Within r²SCAN, GaLaTeO6 (P-31c, no. 163) (at 300 K) is found to have an a-axis phonon thermal conductivity κ_ph of 7.5 W m⁻¹ K⁻¹, a lattice thermal conductivity along the b axis of 7.5 W m⁻¹ K⁻¹ and a κ_L along c of 5.9 W m⁻¹ K⁻¹.
Within r2SCAN+rVV10, MnCsP (P4/nmm, no. 129) (at 600 K) is found to have an a-axis phonon thermal conductivity κ_ph of 2.3 W m⁻¹ K⁻¹, a lattice thermal conductivity along the b axis of 2.3 W m⁻¹ K⁻¹ and a κ_L along c of 0.58 W m⁻¹ K⁻¹.
CuSi2P3 (Cc) (at 600 K) was studied in r²SCAN, where its lattice thermal conductivity κ_L equals 11 W m⁻¹ K⁻¹, its lattice thermal conductivity κ_l in the absence of isotopic disorder equals 11 W m⁻¹ K⁻¹, its lattice thermal conductivity at a grain size of 100 nm equals 4.4 W m⁻¹ K⁻¹, its thermal diffusivity of the lattice equals 4.9 mm²/s, its constant-volume volumetric heat capacity ρc_v equals 2.20 MJ/(m³ K) and its heat-capacity-weighted anharmonic phonon linewidth as a percentage of frequency equals 1.5.
Within r²SCAN, Ca2CrN3 (P-1) (at 600 K) is found to have a lattice thermal conductivity κ_L of 3.2 W m⁻¹ K⁻¹, a lattice thermal conductivity κ_l in the absence of isotopic disorder of 3.2 W m⁻¹ K⁻¹, a lattice thermal conductivity at a grain size of 100 nm of 2.7 W m⁻¹ K⁻¹, a thermal diffusivity of the lattice of 1.1 mm²/s, a constant-volume volumetric heat capacity ρc_v of 2.80 MJ/(m³ K) and a heat-capacity-weighted anharmonic phonon linewidth as a percentage of frequency of 3.9.
SnSr4O6 (R-3c, no. 167) (at 300 K) was studied in r²SCAN, where its lattice thermal conductivity κ_L equals 3.6 W m⁻¹ K⁻¹, its lattice thermal conductivity κ_l in the absence of isotopic disorder equals 3.6 W m⁻¹ K⁻¹, its lattice thermal conductivity at a grain size of 100 nm equals 2.8 W m⁻¹ K⁻¹, its thermal diffusivity of the lattice equals 1.6 mm²/s, its constant-volume volumetric heat capacity ρc_v equals 2.28 MJ/(m³ K) and its heat-capacity-weighted anharmonic phonon linewidth as a percentage of frequency equals 2.4.
Within r2SCAN+rVV10, Sn5MgTe6 (C2/m, no. 12) (at 300 K) is found to have a lattice thermal conductivity κ_L of 1.2 W m⁻¹ K⁻¹, a lattice thermal conductivity κ_l in the absence of isotopic disorder of 1.2 W m⁻¹ K⁻¹, a lattice thermal conductivity at a grain size of 100 nm of 1.1 W m⁻¹ K⁻¹, a thermal diffusivity of the lattice of 0.93 mm²/s, a constant-volume volumetric heat capacity ρc_v of 1.32 MJ/(m³ K) and a heat-capacity-weighted anharmonic phonon linewidth as a percentage of frequency of 6.8.
PbFCl-type LaOCl (at 300 K) was studied in r²SCAN, where its a-axis phonon thermal conductivity κ_ph equals 6.9 W m⁻¹ K⁻¹, its lattice thermal conductivity along the b axis equals 6.9 W m⁻¹ K⁻¹ and its κ_L along c equals 2.1 W m⁻¹ K⁻¹.
Zn5TeSe4 (R3m, no. 160) (at 300 K) was studied in r²SCAN, where its lattice thermal conductivity κ_L equals 11 W m⁻¹ K⁻¹, its lattice thermal conductivity κ_l in the absence of isotopic disorder equals 12 W m⁻¹ K⁻¹, its lattice thermal conductivity at a grain size of 100 nm equals 5.5 W m⁻¹ K⁻¹, its thermal diffusivity of the lattice equals 6.9 mm²/s, its constant-volume volumetric heat capacity ρc_v equals 1.65 MJ/(m³ K) and its heat-capacity-weighted anharmonic phonon linewidth as a percentage of frequency equals 0.97.
Within r²SCAN, ZnP2 (Pna21, no. 33) (at 300 K) is found to have a lattice thermal conductivity κ_L of 21 W m⁻¹ K⁻¹, a lattice thermal conductivity κ_l in the absence of isotopic disorder of 21 W m⁻¹ K⁻¹, a lattice thermal conductivity at a grain size of 100 nm of 5.7 W m⁻¹ K⁻¹, a thermal diffusivity of the lattice of 11 mm²/s, a constant-volume volumetric heat capacity ρc_v of 1.80 MJ/(m³ K) and a heat-capacity-weighted anharmonic phonon linewidth as a percentage of frequency of 0.79. Measurements on ZnP2 (P41212) find a thermal conductivity of 14 W/(m K) (single crystal, 300 K).
Within r²SCAN, Bi4O7 (P-1, no. 2) (at 300 K) is found to have a lattice thermal conductivity κ_L of 1.1 W m⁻¹ K⁻¹, a lattice thermal conductivity κ_l in the absence of isotopic disorder of 1.1 W m⁻¹ K⁻¹, a lattice thermal conductivity at a grain size of 100 nm of 1.0 W m⁻¹ K⁻¹, a thermal diffusivity of the lattice of 0.48 mm²/s, a constant-volume volumetric heat capacity ρc_v of 2.25 MJ/(m³ K) and a heat-capacity-weighted anharmonic phonon linewidth as a percentage of frequency of 6.3.
AlZn2O2N (Cmc21, no. 36) (at 600 K) was studied in r²SCAN, where its a-axis phonon thermal conductivity κ_ph equals 10 W m⁻¹ K⁻¹, its lattice thermal conductivity along the b axis equals 12 W m⁻¹ K⁻¹ and its κ_L along c equals 12 W m⁻¹ K⁻¹.
Within r²SCAN, C54 TiSi2 (at 600 K) (remark: metallic, and in good metals electrons carry most of the heat; by r2SCAN, their part is 66 W/(m K) at 300 K; the lattice part leaves out scattering by electrons, so may be too high) is found to have a lattice thermal conductivity κ_L of 14 W m⁻¹ K⁻¹, a lattice thermal conductivity κ_l in the absence of isotopic disorder of 14 W m⁻¹ K⁻¹, a lattice thermal conductivity at a grain size of 100 nm of 10 W m⁻¹ K⁻¹, a thermal diffusivity of the lattice of 4.8 mm²/s, a constant-volume volumetric heat capacity ρc_v of 2.85 MJ/(m³ K) and a heat-capacity-weighted anharmonic phonon linewidth as a percentage of frequency of 0.84.
Sr2FeCrAsO3 (P4/nmm) (at 600 K) was studied in r²SCAN, where its lattice thermal conductivity κ_L equals 2.9 W m⁻¹ K⁻¹, its lattice thermal conductivity κ_l in the absence of isotopic disorder equals 2.9 W m⁻¹ K⁻¹, its lattice thermal conductivity at a grain size of 100 nm equals 2.2 W m⁻¹ K⁻¹, its thermal diffusivity of the lattice equals 1.1 mm²/s, its constant-volume volumetric heat capacity ρc_v equals 2.60 MJ/(m³ K) and its heat-capacity-weighted anharmonic phonon linewidth as a percentage of frequency equals 4.0.
Within r²SCAN, MgZn3S4 (I-42m) (at 300 K) is found to have an a-axis phonon thermal conductivity κ_ph of 19 W m⁻¹ K⁻¹, a lattice thermal conductivity along the b axis of 19 W m⁻¹ K⁻¹ and a κ_L along c of 19 W m⁻¹ K⁻¹.
Rb3BS3 (P21/c) (at 300 K) was studied in r2SCAN+rVV10, where its lattice thermal conductivity κ_L equals 0.51 W m⁻¹ K⁻¹, its lattice thermal conductivity κ_l in the absence of isotopic disorder equals 0.51 W m⁻¹ K⁻¹, its lattice thermal conductivity at a grain size of 100 nm equals 0.46 W m⁻¹ K⁻¹, its thermal diffusivity of the lattice equals 0.41 mm²/s, its constant-volume volumetric heat capacity ρc_v equals 1.25 MJ/(m³ K) and its heat-capacity-weighted anharmonic phonon linewidth as a percentage of frequency equals 6.4.
LaSrAsSe (R3m, no. 160) (at 600 K) was studied in r2SCAN+rVV10, where its a-axis phonon thermal conductivity κ_ph equals 4.4 W m⁻¹ K⁻¹, its lattice thermal conductivity along the b axis equals 4.4 W m⁻¹ K⁻¹ and its κ_L along c equals 3.2 W m⁻¹ K⁻¹.
Within r2SCAN+rVV10, Sr4BaTe5 (I4/mmm, no. 139) (at 300 K) is found to have a lattice thermal conductivity κ_L of 7.0 W m⁻¹ K⁻¹, a lattice thermal conductivity κ_l in the absence of isotopic disorder of 7.1 W m⁻¹ K⁻¹, a lattice thermal conductivity at a grain size of 100 nm of 4.7 W m⁻¹ K⁻¹, a thermal diffusivity of the lattice of 6.6 mm²/s, a constant-volume volumetric heat capacity ρc_v of 1.06 MJ/(m³ K) and a heat-capacity-weighted anharmonic phonon linewidth as a percentage of frequency of 0.96.
Within r2SCAN+U, AlFeF6 (R-3, no. 148) (at 300 K) is found to have a lattice thermal conductivity κ_L of 8.9 W m⁻¹ K⁻¹, a lattice thermal conductivity κ_l in the absence of isotopic disorder of 8.9 W m⁻¹ K⁻¹, a lattice thermal conductivity at a grain size of 100 nm of 6.9 W m⁻¹ K⁻¹, a thermal diffusivity of the lattice of 3.2 mm²/s, a constant-volume volumetric heat capacity ρc_v of 2.80 MJ/(m³ K) and a heat-capacity-weighted anharmonic phonon linewidth as a percentage of frequency of 1.8.
Within r²SCAN, AlScY2O6 (P21/c, no. 14) (at 300 K) is found to have an a-axis phonon thermal conductivity κ_ph of 6.9 W m⁻¹ K⁻¹, a lattice thermal conductivity along the b axis of 6.4 W m⁻¹ K⁻¹ and a κ_L along c of 6.9 W m⁻¹ K⁻¹.
Within r2SCAN+U, PdCoY2O6 (P21/c, no. 14) (at 300 K) is found to have an a-axis phonon thermal conductivity κ_ph of 5.1 W m⁻¹ K⁻¹, a lattice thermal conductivity along the b axis of 6.2 W m⁻¹ K⁻¹ and a κ_L along c of 4.9 W m⁻¹ K⁻¹.
HoP5 (P21/m, no. 11) (at 600 K) was studied in r²SCAN, where its a-axis phonon thermal conductivity κ_ph equals 3.0 W m⁻¹ K⁻¹, its lattice thermal conductivity along the b axis equals 4.4 W m⁻¹ K⁻¹ and its κ_L along c equals 3.8 W m⁻¹ K⁻¹.
Within r²SCAN, AlZn2AgSe4 (I-42m, no. 121) (at 300 K) is found to have a lattice thermal conductivity κ_L of 3.1 W m⁻¹ K⁻¹, a lattice thermal conductivity κ_l in the absence of isotopic disorder of 3.2 W m⁻¹ K⁻¹, a lattice thermal conductivity at a grain size of 100 nm of 1.8 W m⁻¹ K⁻¹, a thermal diffusivity of the lattice of 1.9 mm²/s, a constant-volume volumetric heat capacity ρc_v of 1.64 MJ/(m³ K) and a heat-capacity-weighted anharmonic phonon linewidth as a percentage of frequency of 2.0.
Within r²SCAN, CaY2S4 (Pnma) (at 600 K) is found to have a lattice thermal conductivity κ_L of 1.8 W m⁻¹ K⁻¹, a lattice thermal conductivity κ_l in the absence of isotopic disorder of 1.9 W m⁻¹ K⁻¹, a lattice thermal conductivity at a grain size of 100 nm of 1.5 W m⁻¹ K⁻¹, a thermal diffusivity of the lattice of 1.1 mm²/s, a constant-volume volumetric heat capacity ρc_v of 1.71 MJ/(m³ K) and a heat-capacity-weighted anharmonic phonon linewidth as a percentage of frequency of 3.4.
RbDyO2 (R-3m) (at 600 K) was studied in r²SCAN, where its lattice thermal conductivity κ_L equals 3.5 W m⁻¹ K⁻¹, its lattice thermal conductivity κ_l in the absence of isotopic disorder equals 3.6 W m⁻¹ K⁻¹, its lattice thermal conductivity at a grain size of 100 nm equals 3.0 W m⁻¹ K⁻¹, its thermal diffusivity of the lattice equals 1.5 mm²/s, its constant-volume volumetric heat capacity ρc_v equals 2.35 MJ/(m³ K) and its heat-capacity-weighted anharmonic phonon linewidth as a percentage of frequency equals 4.4.
ZnYAsO (P4/nmm, no. 129) (at 600 K) was studied in r²SCAN, where its lattice thermal conductivity κ_L equals 2.7 W m⁻¹ K⁻¹, its lattice thermal conductivity κ_l in the absence of isotopic disorder equals 2.7 W m⁻¹ K⁻¹, its lattice thermal conductivity at a grain size of 100 nm equals 2.2 W m⁻¹ K⁻¹, its thermal diffusivity of the lattice equals 1.2 mm²/s, its constant-volume volumetric heat capacity ρc_v equals 2.33 MJ/(m³ K) and its heat-capacity-weighted anharmonic phonon linewidth as a percentage of frequency equals 5.3.
RuSi4P4 (P1, no. 1) (at 600 K) was studied in r²SCAN, where its lattice thermal conductivity κ_L equals 18 W m⁻¹ K⁻¹, its lattice thermal conductivity κ_l in the absence of isotopic disorder equals 19 W m⁻¹ K⁻¹, its lattice thermal conductivity at a grain size of 100 nm equals 9.7 W m⁻¹ K⁻¹, its thermal diffusivity of the lattice equals 7.9 mm²/s, its constant-volume volumetric heat capacity ρc_v equals 2.32 MJ/(m³ K) and its heat-capacity-weighted anharmonic phonon linewidth as a percentage of frequency equals 0.68.
Within r²SCAN, Al2ZnSe2S2 (C2, no. 5) (at 300 K) is found to have an a-axis phonon thermal conductivity κ_ph of 9.5 W m⁻¹ K⁻¹, a lattice thermal conductivity along the b axis of 12 W m⁻¹ K⁻¹ and a κ_L along c of 10 W m⁻¹ K⁻¹.
Within r²SCAN, Be2SeS (P-4m2, no. 115) (at 600 K) is found to have an a-axis phonon thermal conductivity κ_ph of 39 W m⁻¹ K⁻¹, a lattice thermal conductivity along the b axis of 39 W m⁻¹ K⁻¹ and a κ_L along c of 27 W m⁻¹ K⁻¹.
Within r2SCAN+U, IrPtCoO6 (P-31c, no. 163) (at 300 K) is found to have a lattice thermal conductivity κ_L of 10 W m⁻¹ K⁻¹, a lattice thermal conductivity κ_l in the absence of isotopic disorder of 10 W m⁻¹ K⁻¹, a lattice thermal conductivity at a grain size of 100 nm of 7.2 W m⁻¹ K⁻¹, a thermal diffusivity of the lattice of 3.7 mm²/s, a constant-volume volumetric heat capacity ρc_v of 2.83 MJ/(m³ K) and a heat-capacity-weighted anharmonic phonon linewidth as a percentage of frequency of 0.95.
orthorhombic SiAs2 (Pbam) (at 300 K) was studied in r2SCAN+rVV10, where its a-axis phonon thermal conductivity κ_ph equals 5.4 W m⁻¹ K⁻¹, its lattice thermal conductivity along the b axis equals 1.8 W m⁻¹ K⁻¹ and its κ_L along c equals 43 W m⁻¹ K⁻¹.
Within r²SCAN, Bi2EuO4I (P4/mmm, no. 123) (at 600 K) is found to have an a-axis phonon thermal conductivity κ_ph of 4.1 W m⁻¹ K⁻¹, a lattice thermal conductivity along the b axis of 4.1 W m⁻¹ K⁻¹ and a κ_L along c of 0.75 W m⁻¹ K⁻¹.
orthorhombic TaNaO3 (Pnma, no. 62) (at 600 K) was studied in r²SCAN, where its a-axis phonon thermal conductivity κ_ph equals 2.7 W m⁻¹ K⁻¹, its lattice thermal conductivity along the b axis equals 2.6 W m⁻¹ K⁻¹ and its κ_L along c equals 2.8 W m⁻¹ K⁻¹.